Fe2CoPt (P4mm) by DFT (PBEsol) -> density 12.48 g cm⁻³, average nearest-neighbor distance ⟨d$_{NN}$⟩ 2.497 Å, a-axis lattice constant 2.698 Å, c-axis lattice parameter 20.05 Å, avg. NN distance at the Pt site (14 neighbors) 2.787 Å
Mo$_{2}$Pt$_{2}$Cu (I4mm) by DFT (PBE) -> density 14.50 g cm⁻³, average nearest-neighbor distance ⟨d$_{NN}$⟩ 2.715 Å, a-axis lattice constant 2.737 Å, c-axis lattice parameter 19.75 Å, avg. NN distance at the Pt site (12 neighbors) 2.768 Å
antifluorite rubidium sulfide by DFT (PBEsol) -> density 2.978 g cm⁻³, average nearest-neighbor distance ⟨d$_{NN}$⟩ 3.325 Å, a-axis lattice constant 7.679 Å, avg. NN distance at the S site (8 neighbors) 3.325 Å; vs observed: density 2912 kg/m³ (298 K), a = 7.65 Å
Sr$_{2}$SnTiO$_{6}$ (I4/m) by DFT (PBE) -> density 5.602 g cm⁻³, average nearest-neighbor distance ⟨d$_{NN}$⟩ 2.117 Å, a-axis lattice constant 5.655 Å, c-axis lattice parameter 8.117 Å, avg. NN distance at the Sn site (6 neighbors) 2.078 Å